DFT results

Compound	Space group	Case	expt.	Method	Remark	Result
YScCu₂	P4/mmm	(110) surface plane, 9.4 Å thick film	-	DFT (LDA)	doubtful	average DOS within approximately ±0.2 eV of the Fermi level 0.970 states/eV per atom
ZnGaNO	Pmc2₁	(010) surface plane, 16.7 Å thick film	-	DFT-HSE06	-	calculated energy band gap 2.35 eV
Hf₆ZrN₇	C2/m	O(N) (site 3 of 4), 1 in every 21 substituted	-	DFT-r2SCAN	-	cell length a 5.554 Å; length of lattice vector b 3.205 Å; cell parameter along the c axis 18.46 Å; average nearest-neighbor distance at the 6-coordinate dopant site 2.361 Å; change in average atomic volume 0.141 %
KRbSe2O8F2	P1	-	-	DFT-r2SCAN	doubtful	conduction-band effective mass 2.68 m0
Sc₂RuNi	P4/mmm	(110) surface plane, 9.0 Å thick film	-	DFT-r2SCAN	-	mean NN distance 2.642 Å; height difference between the highest and lowest nuclei in the film 6.800 Å; shortest interatomic distance 2.571 Å
Pt₂GeSi₂	P1̄	v(Si)[0] (5-fold site), calculated in a cell of 30 atoms	-	r2SCAN+D3(BJ)	-	average DOS within approximately ±0.4 eV of the Fermi level 0.313 states/eV per atom
Ga₃Al₃P₄As₂	P4̄m2	v(Al)[0] (next to 4 P), 24 atoms per supercell, pure elements as reference	-	DFT-PBEsol	-	E_form 4.82 eV
Ba₂InTe₄	P2₁/m	Te(In)[0], calculated in a cell of 28 atoms	-	DFT-r2SCAN	-	average outward relaxation of the first-neighbor shell around the defect 0.112 Å; largest displacement of a host atom 0.536 Å
Ni₂Al₅	C2/c	(001) surface plane, 16.5 Å thick film	-	DFT-PBEsol	-	average DOS within approximately ±0.2 eV of the Fermi level 0.386 states/eV per atom
Zr₄NS	I4₁md	(110) surface plane, 8.4 Å thick film	-	DFT (LDA)	-	WF 3.35 eV
RuIrPd	P3m1	(11-20) surface, 8.1 Å film	-	DFT-r2SCAN	-	WF 4.66 eV
SrIrGe3	I4mm	(100) surface, 8.9 Å film	-	SevenNet-0 (machine-learned potential)	-	surface formation energy 0.58 J/m^2
GdCo₂B₂	I4/mmm	(100) surface plane, 8.8 Å thick film	-	DFT-r2SCAN	doubtful	net magnetization 1.40 Bohr magnetons per atom
KTiPSe₅	P1̄	P(Se)[0] (site 4 of 4), calculated in a cell of 32 atoms	-	DFT-PBEsol	-	cell spin magnetic moment 1 μ_B; largest on-site spin moment 0.243 μ_B
CaSn₂	R3̄m	Cd(Sn) (6-fold site), 1 in every 16 substituted	-	SevenNet-l3i5 (machine-learned potential)	-	substitution energy E_sub 0.20 eV
AlBN₂	R3m	v(Al)[0], calculated in a cell of 64 atoms	-	DFT-r2SCAN	-	average outward relaxation of the first-neighbor shell around the defect 0.029 Å; largest displacement of a host atom 0.165 Å
NbSn2S4Se2	C2/m	sheet, 2 layers	-	TM	-	average DOS within approximately ±0.2 eV of the Fermi level 0.232 states/eV per atom
LaYInGa	P4mm	(110) surface plane, 10.4 Å thick film	-	r2SCAN+SOC	-	average DOS within approximately ±0.2 eV of the Fermi level 0.802 states/eV per atom
TiW7	Im-3m	-	-	MS-B86bl	-	average DOS within approximately ±0.4 eV of the Fermi level 0.441 states/eV per atom
CaAl₃Ge	P1	v(Al)[0] (site 1 of 3), calculated in a cell of 25 atoms	-	DFT-HSE06	-	average DOS within approximately ±0.4 eV of the Fermi level 0.338 states/eV per atom
SrCO₃	Ama2	(110) surface plane, 8.0 Å thick film	-	DFT-r2SCAN	-	ionization potential 5.63 eV
BaRhSbO₆	P312	-	-	DFT-PBEsol	-	C13 54.59 GPa; C33 102.0 GPa; C44 32.99 GPa; largest on-site spin moment 0.913 μ_B; Poisson's ratio (Voigt–Reuss–Hill average) 0.328
SrMg₅In₆	Cmmm	(010) surface plane, 21.2 Å thick film	-	vdW-DF3-opt2	doubtful: it includes the strain energy of another functional's geometry	surface formation energy 0.73 J/m^2
Ti₅MoRu₄	P4/mmm	-	-	DFT-r2SCAN	-	E_f -0.69 eV atom⁻¹
Mg₂ZnO₃	P4/nmm	-	-	DFT-HSE06	-	calculated E_g^dir 4.931 eV
Ti₂Ga₅	P4/mbm	(100) surface plane, 13.6 Å thick film	-	PBEsol+D3(BJ)+SOC	doubtful: it includes the strain energy of another functional's geometry	surface formation energy 2.33 J/m^2
Ti₄Ga₅Sn	P4/m	(110) surface plane, 17.9 Å thick film	-	MACE-MPA-0 (machine-learned potential)	-	surface formation energy 1.71 J/m^2
ilmenite-type ZnGeO₃	R3̄	Bi(Zn), 1 in every 8 substituted	-	DFT-HSE06	-	substitution energy E_sub 4.80 eV
L21 TiFe₂Ga	-	v(Ga)[0], 32 atoms per supercell, pure elements as reference	-	DFT-PBEsol	-	E_form 4.41 eV
Mo3ReS6Te2	Pmm2	-	-	HSE06+D3(BJ)	-	average DOS within approximately ±0.4 eV of the Fermi level 0.187 states/eV per atom
monoclinic NiWO₄	-	(110) surface plane, 10.6 Å thick film	bulk NiWO4 (monoclinic wolframite, P2/c): band gap = 3.0 eV (powder, 300 K, optical absorption)	SCAN+rVV10	not the ground state	calculated energy band gap 1.56 eV
ordered AgSn₁.₅Si₀.₅As₃	P1	-	-	DFT-r2SCAN	-	E_f -0.04 eV atom⁻¹